First-principles data

trigonal In$_{3}$Ga$_{2}$AlP$_{6}$ (P3m1) by PBE => calculated lowest direct band-gap energy E$_{dir}$ 0.729 eV
HgZnSe2 (P2) by PBE (remark: doubtful: the gap is so narrow that the bands may be crossed or inverted) => calculated lowest direct band-gap energy E$_{dir}$ 0.300 eV
tetragonal SrCaTi$_{2}$O$_{6}$ (P4/mmm) by PBE => calculated lowest direct band-gap energy E$_{dir}$ 1.980 eV
cubic Mg$_{4}$SnSiO$_{8}$ (F-43m) by PBE+D3(BJ) => calculated lowest direct band-gap energy E$_{dir}$ 3.214 eV
rhombohedral ordered ZnSe$_{0.5}$Te$_{0.5}$ (R3m), +2% [0001] uniaxial strain by PBE => calculated lowest direct band-gap energy E$_{dir}$ 0.489 eV; vs lab value: unstrained ZnSe0.5Te0.5 (alloy, F-43m): band gap 2.3 eV
monoclinic In$_{2}$Al$_{3}$P$_{2}$As$_{3}$ (Cm) by GLLB-SC => calculated lowest direct band-gap energy E$_{dir}$ 2.132 eV
rhombohedral ordered Hf$_{0.5}$Zr$_{0.5}$O$_{2}$ (R-3m) by HSE06 => calculated lowest direct band-gap energy E$_{dir}$ 5.269 eV
trigonal BeZnSeTe (P3m1) by HSE06 => calculated lowest direct band-gap energy E$_{dir}$ 2.024 eV
tetragonal HfO$_{2}$, ε$_{biax}$ = +2% in the (001) plane, all other strains zero by GW (G0W0@PBE) => calculated lowest direct band-gap energy E$_{dir}$ 5.865 eV; vs lab value: unstrained HfO2 (monoclinic, P21/c): smallest direct gap 5.61 eV (powder, 300 K, diffuse reflectance)
alpha-MgCl$_{2}$, (0001) biaxial strain, ε = +1% by MS2 => calculated lowest direct band-gap energy E$_{dir}$ 6.283 eV; vs lab value: unstrained MgCl2 (R-3m): band gap 9.2 eV
trigonal ordered Ti$_{0.5}$Zr$_{0.5}$S$_{2}$ (P3m1), -1.5% [11-20] uniaxial strain by GW (G0W0@PBE) => calculated lowest direct band-gap energy E$_{dir}$ 1.433 eV
tetragonal TiO$_{2}$ (P4$_{2}$/nmc), keeping the HfO$_{2}$ lattice by PW91 => calculated lowest direct band-gap energy E$_{dir}$ 2.147 eV; vs lab value: unstrained TiO2 (anatase, I41/amd): smallest direct gap 3.98 eV (experiment quoted from earlier work)
MgO (Fm-3m) by GW (G0W0@PBE) => calculated lowest direct band-gap energy E$_{dir}$ 7.346 eV; vs lab value: band gap 7.8 eV (rock-salt, approximate)
ordered AlSe$_{0.5}$S$_{0.5}$, 2D form, both in-plane lattice constants changed by +2% by revPBE => calculated lowest direct band-gap energy E$_{dir}$ 2.652 eV
AgCd2CCl (P4/mmm), +0.75% shear strain between [100] and [001] by B3LYP => calculated lowest direct band-gap energy E$_{dir}$ 2.033 eV
CuGaSSe (Pmm2), on the lattice of CuInSSe by rSCAN (remark: doubtful: the gap is so narrow that the bands may be crossed or inverted) => calculated lowest direct band-gap energy E$_{dir}$ 0.053 eV; vs lab value: unstrained CuGaSSe (I-42d): optical gap 1.92 eV (absorption)
tetragonal perovskite BaTiO$_{3}$ by GW (G0W0@PBE) => calculated lowest direct band-gap energy E$_{dir}$ 3.811 eV; vs lab value: smallest direct gap 3.05 eV (298 K, optical absorption)
monoclinic Mg$_{3}$Al$_{2}$SnO$_{8}$ (Cm) by HSE03 => calculated lowest direct band-gap energy E$_{dir}$ 4.491 eV
ScGaN2 (R-3m) by GW (G0W0@PBE) => calculated lowest direct band-gap energy E$_{dir}$ 3.724 eV
tetragonal Ba$_{2}$CaTi$_{3}$O$_{9}$ (P4/mmm), (001) biaxial strain, ε = +1% by vdW-DF-C09 => calculated lowest direct band-gap energy E$_{dir}$ 1.989 eV
trigonal Sc$_{2}$GaN$_{3}$ (P-3m1), (0001) biaxial strain, ε = +1% by SCAN => calculated lowest direct band-gap energy E$_{dir}$ 2.516 eV
trigonal BaHfS$_{3}$ (P3m1) by HSE06 => calculated lowest direct band-gap energy E$_{dir}$ 2.529 eV
tetragonal ordered Rb$_{0.5}$Li$_{0.5}$H (P4/mmm) by r2SCAN => calculated lowest direct band-gap energy E$_{dir}$ 2.450 eV
AlAsO4 (I-4) by r2SCAN => calculated lowest direct band-gap energy E$_{dir}$ 5.366 eV